At the DFT-PBEsol level, tetragonal SnHgZnTe₃ in I4mm (at 1 GPa) shows a mean atomic volume of 26.3 Å³ per atom. According to MACE-MPA-0+D3(BJ) (machine-learned potential), tetragonal CHN (at 4 GPa) has a mean atomic volume of 9.1 Å³ per atom. According to DFT (r2SCAN), monoclinic CsCr₅Se₈ in C2/m (at 1.5 GPa) has a mean atomic volume of 21.8 Å³ per atom. At the BEEF-vdW level, monoclinic C₃H₆NSb in C2/c (at 2 GPa) shows a mean atomic volume of 11.4 Å³ per atom. Experiment gives C3H6NSb (C2/c) at ambient pressure a volume of 12.48 Å³/atom (173 K, diffraction). At the DFT-PBEsol level, monoclinic MgCu₂SiSSe₃ in Cm (Cm order with 67% unlike pairs) shows a mean atomic volume of 20.7 Å³ per atom. At the EAM (force field) level, tetragonal Pd₂Co₃Pt₂Ni in I4̄m2 (-1.5% biaxial strain in the (100) plane) shows a mean atomic volume of 12.8 Å³ per atom. According to DFT (r2SCAN), orthorhombic ordered In₀.₆Al₀.₄P₀.₈As₀.₂ in Imm2 has a mean atomic volume of 23.9 Å³ per atom. According to DFT-PBEsol, RuAsSe in P21 (+2% biaxial strain in the (001) plane) has a mean atomic volume of 17.9 Å³ per atom. At the r2SCAN+D3(BJ) level, trigonal Sn₂ZrSe₄Te₂ in P3̄m1 shows a mean atomic volume of 28.1 Å³ per atom. At the DFT-PBEsol level, tetragonal Al₂GeS in I4̄2d (at 4 GPa) shows a mean atomic volume of 20.8 Å³ per atom. At the PET-OMat-S (machine-learned potential) level, tetragonal Ti₃FeRh₂ in P4/mmm shows a mean atomic volume of 14.3 Å³ per atom. At the optB88-vdW level, triclinic C₅H₉NO₃S in P1 (at 4.5 GPa) shows a mean atomic volume of 7.8 Å³ per atom. In experiments on C5H9NO3S (P1) at ambient pressure, the volume is 9.70 Å³/atom (298 K, diffraction).